| Formula | Symmetry | observed | Theory | Remark | Highest zone-center phonon frequency [cm⁻¹] |
|---|---|---|---|---|---|
| AlSb | F-43m | highest zone-centre phonon 319 cm⁻¹ (infrared reststrahlen reflectivity) | DFT (r2SCAN) | without LO-TO splitting | 314 |